When chalcopyrite-type Sb2SnZn is calculated with r2SCAN (remark: doubtful: the k-mesh, or the interpolation on it, may be too coarse), the lattice parameter a is 6.362 angstrom and the lattice parameter c is 12.50 angstrom. When it is measured, a = 6.284, c = 12.556 Å (295 K, powder XRD).
When Sc2SbSe [C2/m] is calculated with optPBE-vdW, the atomic volume is 23.2 Å³/atom.
We ran HSE06 on a (110)-oriented surface of AgAuPdSn [F-43m, No. 216] (film thickness 13.8 Å) and found that its theoretical band gap E_g is 0.00 eV.
When SrTaNO2 [I4cm] is calculated with MS-B86bl, the electron effective mass is 0.54 m₀.
When neutral Cu(Pt) (next to 4 Cu and 8 Pt) in Cu2Pt3 [P4/m, No. 83] (calculated in a cell of 30 atoms) is calculated with r²SCAN+SOC, the average DOS within approximately ±0.4 eV of the Fermi level is 0.901 states/eV per atom.
When neutral B(i) in NiPTa [Pnma, No. 62] (calculated in a cell of 24 atoms) is calculated with r2SCAN, the average DOS within approximately ±0.4 eV of the Fermi level is 0.347 states/eV per atom.
We ran r2SCAN on L21 Au2ErIn and found that its average DOS within approximately ±0.2 eV of the Fermi level is 1.446 states/eV per atom, its average band velocity magnitude at E_F is 2.952 10⁵ m/s, its near-E_F spin polarization is -71.70 % and its largest on-site spin moment is 2.875 μB.
We ran PET-OMat-S (machine-learned potential) on Sn(Al) in G-phase Al12Mn (substitution level 1/24) and found that its ΔE_sub is 0.84 eV.
When a two-dimensional (2D) nanosheet of ordered SnS1.5Se0.5 [P-1, No. 2] (2-layer-thick film) is calculated with r²SCAN+D3(BJ), the ionization potential is 6.77 eV.
When CdMgO8Zn6 [P3m1, No. 156] is calculated with SCAN+rVV10, the theoretical largest gap near E_F is 1.137 eV and the theoretical ε(lowest unoccupied) − ε(highest occupied) is 1.137 eV.
We ran BEEF-vdW on CoGe4Ir2 [C2/m, No. 12] (remark: doubtful: it includes the strain energy of another functional's geometry) and found that its heat of formation is -0.18 eV/atom.
We ran PBEsol on Na(Ge) in A15 GeV3 [Pm-3n, No. 223] (substitution level 1/8) and found that its ΔE_sub is 6.02 eV.
We ran LDA on Hf2ReS3Se2Te [Cm, No. 8] (remark: doubtful: it includes the strain energy of another functional's geometry) and found that its enthalpy of mixing ΔH_mix from the Cm end members Hf3S3Se2Te and Re3S3Se2Te is -84.86 meV per atom.
When the (010) surface of In3GaN2As2 [Cm] (9.6 Å film) is calculated with PBEsol, the surface energy σ is 0.62 J/m².
When Ge(Ga) in Al2GaP3 [P31m, No. 157] (substitution level 1/6) is calculated with PBEsol, the ΔE_sub is 1.43 eV.
When a neutral Rh-on-La antisite in LaYRh4Si4 [P4/mmm] (40-atom cell) is calculated with PBEsol, the average DOS within approximately ±0.4 eV of the Fermi level is 0.439 states/eV per atom.
When neutral As(i) in AsLa8S3Te4 [R-3m, No. 166] (calculated in a cell of 32 atoms) is calculated with HSE06, the average DOS within approximately ±0.4 eV of the Fermi level is 0.334 states/eV per atom.
When neutral V(Al) (next to 8 Al and 4 Cu) in Al6CuIr [P4/mmm, No. 123] (32-atom host supercell, chemical potentials taken from the elemental phases) is calculated with r2SCAN, the E_form is 0.78 eV.
We ran LDA on neutral V(Se) in CaSSeY [R3m, No. 160] (28-atom host supercell, chemical potentials taken from the elemental phases) (remark: doubtful: it includes the strain energy of another functional's geometry) and found that its E_form is 4.65 eV.
We ran r2SCAN on neutral Se(Hg) (next to 4 Te) in ordered HgSe0.5Te0.5 [R3m, No. 160] (32-atom host supercell, chemical potentials taken from the elemental phases) and found that its E_form is 1.34 eV.
We ran HSE12s on the (11-20) surface of CaCoNi2Ga4 [R-3m] (10.0 Å film) and found that its vacuum work function is 4.23 eV.
When BaO3Sr2 [Immm, No. 71] is calculated with r2SCAN (remark: doubtful), the electron effective mass is 0.52 m₀.
When Ca2Cu4Ga3Si [P-4m2, No. 115] is calculated with r2SCAN, the lattice parameter a is 4.130 angstrom and the lattice parameter c is 10.01 angstrom.
When a neutral Zr-on-V antisite in a sheet of Zr2VSe6 (36-atom cell) is calculated with HISS (remark: doubtful: this k-mesh is coarse for a metal), the vacuum work function is 6.81 eV.
When Ga2YZn4 [Cmmm, No. 65] is calculated with PET-MAD-S 1.6 (machine-learned potential), the heat of formation is -0.35 eV/atom.
We ran vdW-DF3-opt2 on the (010) surface of Ag3Cu4 [Cm] (6.9 Å film) and found that its average DOS within approximately ±0.2 eV of the Fermi level is 0.313 states/eV per atom.
When AlF6NaTl2 [Fm-3m, No. 225] is calculated with PET-MAD-S 1.6 (machine-learned potential), the lowest optical phonon frequency at Γ (imaginary shown as negative) is 58.51 1/cm.
We ran LDA on neutral V(Cr) in CrHfN3Ti [P3m1, No. 156] (24-atom host supercell, chemical potentials taken from the elemental phases) (remark: not the ground state; doubtful: it includes the strain energy of another functional's geometry) and found that its E_form is 0.93 eV.
When a (10-10)-oriented surface of Cl3CoTl [P6_3/mmc, No. 194] (film thickness 11.7 Å) is calculated with PBEsol, the vacuum work function is 5.18 eV.
We ran vdW-DF3-opt1 on a (100)-oriented surface of AlPt2Sc3 [Immm, No. 71] (film thickness 3.5 Å) and found that its vacuum work function is 3.21 eV.
When a sheet of Bi4Sb2S2Te7 [P1] (2 layers) is calculated with rVV10 (remark: doubtful), the ionization potential is 5.44 eV.
We ran vdW-DF-cx on Ti4Ru5Sn [P4/mmm] (remark: doubtful: it includes the strain energy of another functional's geometry) and found that its heat of formation is -0.64 eV/atom.